Computed values

- tetragonal V4La3O12 in I4/mmm: r2SCAN formation energy -3.16 eV per atom
- rhombohedral SnGe5Si in R-3m: r2SCAN volume 22.8 Å³ per atom
- Ag2AlSn3Ge3 in P-3m1: r2SCAN density 6.04 g/cm³, energy above competing phases 58 meV/atom, cohesive energy 3.38 eV/atom, states at Fermi level 0.13 per eV per atom
- triclinic Sc3CuO6 in P-1: r2SCAN formation energy -2.97 eV per atom
- monoclinic SnZrO3 in P21/c: r²SCAN+rVV10 magnetic moment 0.00 μB per atom
- cubic CoFeSi in F-43m: r2SCAN magnetic moment 1.00 μB per atom
- trigonal Cs6Te2S in P-31m: r²SCAN+rVV10 volume 52.6 Å³ per atom
- trigonal Ba2O in P3m1: r2SCAN formation energy -1.70 eV per atom
- orthorhombic MnLuO3: r2SCAN volume 10.9 Å³ per atom; vs experiment: MnLuO3 (P63cm): volume = 11.98 Å³/atom (diffraction)
- cubic Al7VLi7Si8 in F-43m: r2SCAN largest atomic moment 1.86 μB, magnetisation 0.00 T, size of the spin polarisation at Fermi level 0.00 %, lead of parallel spins over the best other order -10 meV per magnetic atom
- CoGaAl2 in P-3m1, no spin: r2SCAN density 5.50 g/cm³, cohesive energy 3.94 eV/atom, states at Fermi level 0.179 per eV per atom
- tetragonal Al3CdSb5 in I41/a: r²SCAN+rVV10 volume 31.3 Å³ per atom
- trigonal Ni9Fe2Mn in P-3m1: r2SCAN density 8.78 g/cm³, energy above competing phases -2 meV/atom, cohesive energy 4.70 eV/atom, states at Fermi level 0.47 per eV per atom
- triclinic LiAl(CO3)2·10H2O in P-1: r²SCAN+rVV10 density 1.92 g/cm³, energy above competing phases 14 meV/atom, cohesive energy 4.15 eV/atom
- cubic Os9W3Zr4 in Pm-3m: r2SCAN computed band gap 0.00 eV
- cubic GaAgFr2F6 in Fm-3m: HSEsol computed band gap 4.66 eV
- rhombohedral Hf2NiGeTe5 in R-3m: r²SCAN+rVV10 (remark: the magnetic order is undecided) magnetic moment 0.03 μB per atom
- tetragonal VBa2P4 in I-42d: r2SCAN formation energy -0.88 eV per atom
- NiCo3S4 in R3m: r²SCAN+rVV10 (remark: the magnetic order is undecided) largest atomic moment 0.44 μB, magnetisation 0.00 T, size of the spin polarisation at Fermi level 0.00 %, lead of parallel spins over the best other order -2.1 meV per magnetic atom
- YBiIrO5 in P21/c: r²SCAN+rVV10 largest atomic moment 0.41 μB, magnetisation 0.00 T, lead of parallel spins over the best other order -2 meV per magnetic atom
- C4P2F12 in P-1: r²SCAN+rVV10 shear modulus 6 GPa, Young's modulus 15 GPa
- TiVMoSe5 in P-1: r²SCAN+rVV10 formation energy -1.01 eV per atom
- cubic BiNi3N in Pm-3m: r²SCAN+rVV10 volume 12.3 Å³ per atom
- Mo9Si in P-1: r2SCAN formation energy 0.00 eV per atom